Computed values

Compound & Space group & Case & Method & Remark & Result & experiment \\
\hline
C$_3$NH$_5$Br & - & iodine dopant on a bromine site ($\mathrm{I_{Br}}$) in a sheet, 1 of 4 replaced & GAM & doubtful & ionization potential 6.3 eV & - \\
PdMgSrSi$_2$ & I$\bar{4}$m2 & - & r2SCAN+rVV10 & - & density of states within about 0.4 eV of the Fermi level 0.324 states/eV per atom & - \\
α-PtTi & - & - & GGA-PBEsol & - & density of states within about 0.2 eV of the Fermi level 0.978 states/eV per atom; mean Fermi velocity 3.498 10⁵ m/s & - \\
NbZr$_3$Si$_4$C$_8$ & Pm & boron dopant on a carbon site ($\mathrm{B_{C}}$) (site 1 of 8), 1 of 16 replaced & r²SCAN & - & lattice constant a 5.673 Å; lattice constant b 3.271 Å; lattice constant c 11.07 Å; mean distance from the doped site to its 4 nearest neighbours 2.072 Å; change in volume per atom 1.055 % & - \\
Ga$_2$Ni$_2$Ca & - & film, in (100) orientation,, thickness ≈ 8 Å, Sr substituted for the outermost Ca & r²SCAN & - & work function 3.6 eV & - \\
Ag3O4 & - & (010) film, about 9 Å thick & DFT-LDA & - & density of states within about 0.2 eV of the Fermi level 0.591 states/eV per atom & - \\
carborundum & R3m & ultrathin sheet, 3-layer stack & HSE & doubtful & ionization potential 4.9 eV & SiC (cubic, F-43m): ionisation energy = 7 eV (photoemission threshold) \\
ordered ZrTe$_{0.25}$S$_{0.25}$Se$_{1.5}$ & Pm & - & PET-OMAD-S+D3(BJ) (machine-learned potential) & - & energy of formation -1.3 eV per atom & - \\
KBaSb & P63/mmc & Ca substituting for Ba, 1 in 12 & r²SCAN & - & substitution energy 0.4 eV & - \\
eta-Sn$_4$Au & Ccce & - & r²SCAN & - & volume 26 Å³ per atom & Sn4Au (Aea2): volume = 24.84 Å³/atom (diffraction) \\
AgPd$_2$Sc$_4$ & R$\bar{3}$m & - & GGA-PBEsol & - & elastic constant C33 127.5 GPa; elastic constant C44 35.51 GPa; Poisson's ratio (Hill average) 0.380; longitudinal speed of sound in a polycrystal 4.530 km/s; transverse speed of sound in a polycrystal 1.994 km/s; elastic Debye temperature 248.2 K & - \\
Hf2ZrIrN & Cmcm & Ru substituting for Ir, 1 in 6 & GGA-PBEsol & - & substitution energy 0.9 eV & - \\
Sr3Au4Cu2 & C2/m & - & optB88-vdW & - & density of states within about 0.2 eV of the Fermi level 0.377 states/eV per atom & - \\
cadmium indium oxide & I4$_1$/amd & germanium dopant on a cadmium site ($\mathrm{Ge_{Cd}}$), 1 of 4 replaced & GGA-PBEsol & - & calculated gap between filled and empty levels 0.153 eV & - \\
Y2HfP3 & P-3m1 & Sr substituting for Y, 1 in 8 & HSE & doubtful: it includes the strain energy of another functional's geometry & substitution energy 1.6 eV & - \\
CdRbGeAs$_2$ & P$\bar{1}$ & (010)-oriented surface, film thickness 15.6 Å & GGA-PBEsol & - & surface energy 0.3 J/m² & - \\